Q: What does r²SCAN+U give for NiCrF6 (R-3, No. 148)?
A: The frozen-geometry energy gain of ferromagnetic over antiparallel order is -14.4 meV per magnetic atom, the change in E_AFM − EFM per 1% volume expansion is 1.28 meV per magnetic atom, the excess volume ΔV/V of the FM configuration over the antiparallel configuration is 1.30 %, the ratio of local moment magnitudes in the ferromagnetic state to those in the antiferromagnetic state is 1.01, the absolute change in the FM–AFM energy difference for a 1% volume increase is 1.28 meV per magnetic atom and the absolute volumetric strain at which the two magnetic states would have equal energy is 10.8 %.

Task: estimate the DFT-r2SCAN result for Ta3W5Ni4 (P4/mmm, No. 123).
Answer: atomic volume 14.6 Å³/atom

Task: estimate the DFT-HSE06 result for stannite CuZn2InS4 (I-42m).
Answer: net spin moment 0.00 μ_B/atom

Q: What does DFT-r2SCAN give for CsAgF6 (R-3, No. 148) (non-spin-polarized)?
A: The formation energy per atom is -1.53 eV per atom.

Q: What does DFT-r2SCAN give for gadolinium dicarbide (Cmcm, No. 63)?
A: The net spin moment is 0.00 μ_B/atom.

Q: What does DFT-r2SCAN give for Hf3Ir3BeSi2 (P-62m, No. 189)?
A: The D_calc is 14.34 g/cm3, the E_hull (compound itself excluded from the hull) is -14 meV/atom, the cohesive energy is 7.04 eV per atom and the Fermi-level density of states is 0.41 per eV per atom.

Task: estimate the r²SCAN+rVV10 result for FeNbTe3 (P21/m, No. 11).
Answer: highest magnetic moment on any atom 2.85 μ_B, volume magnetization μ0M 0.00 T and lowest energy among non-FM spin configurations, referenced to FM -82 meV per magnetic atom

Q: What does DFT-r2SCAN give for BaSrSnO4 (C2/m, No. 12)?
A: The computed VBM–CBM gap is 3.54 eV.

Task: estimate the r²SCAN+U result for Li2Mn2(SO4)3 (Cm, No. 8).
Answer: atomic volume 12.5 Å³/atom

Task: estimate the DFT-PBE result for CaB2O4 (Ama2) (no spin).
Answer: atomic volume 10.4 Å³/atom
Measurements on CaB2O4 (Pccn) find a volume of 10.35 Å³/atom (diffraction).

Q: What does DFT-r2SCAN give for Cs2CdTcBr6 (Fm-3m)?
A: The net spin moment is 0.00 μ_B/atom.

Q: What does DFT-HSE06 give for double perovskite strontium copper tellurate?
A: The net spin moment is 0.00 μ_B/atom.

Task: estimate the DFT-PBE result for Nb2MoRh (P42/mmc, No. 131).
Answer: D_calc 9.63 g/cm3, E_hull (compound itself excluded from the hull) 76 meV/atom, cohesive energy 6.68 eV per atom and Fermi-level density of states 1.31 per eV per atom

Task: estimate the DFT-HSE06 result for double perovskite Sr2MgOsO6.
Answer: computed VBM–CBM gap 0.96 eV

Q: What does DFT-r2SCAN give for SrAu2Si2 (I4/mmm)?
A: The net spin moment is 0.00 μ_B/atom.

Task: estimate the DFT-PBEsol result for ScPt4Si (P4/mmm, No. 123).
Answer: atomic volume 17.2 Å³/atom

Task: estimate the DFT-r2SCAN result for CuHg2InSe4 (I-42m, No. 121).
Answer: D_calc 6.89 g/cm3, E_hull (compound itself excluded from the hull) 2 meV/atom, cohesive energy 2.57 eV per atom and Fermi-level density of states 0.01 per eV per atom

Task: estimate the DFT-r2SCAN result for LiCaC2N (Cm, No. 8) (non-spin-polarized).
Answer: D_calc 2.26 g/cm3 and cohesive energy 5.29 eV per atom

Q: What does r²SCAN+rVV10 give for Ac2NiPdO6 (R-3, No. 148)?
A: The formation energy per atom is -2.42 eV per atom.

Q: What does DFT-r2SCAN give for ScNiGe (Pnma, No. 62)?
A: The atomic volume is 15.4 Å³/atom.

Task: estimate the DFT-HSE06 result for Lu3O4Cl (Cmcm).
Answer: computed minimum direct energy gap 5.18 eV

Task: estimate the DD-r²SCANH with spin-orbit coupling result for K4SnSb2F14 (P-1, No. 2).
Answer: computed VBM–CBM gap 8.43 eV

Task: estimate the DFT-r2SCAN result for Fe4Co3Al (R-3m, No. 166).
Answer: highest magnetic moment on any atom 2.96 μ_B, volume magnetization μ0M 1.94 T, magnitude of the spin polarization at the Fermi level 2 % and lowest energy among non-FM spin configurations, referenced to FM 191 meV per magnetic atom

Q: What does the filling of voids (a learned potential's choice of filling) give for CrB-type strontium monogermanide (element: F)?
A: The incorporated F content x (atoms/f.u.) is 1.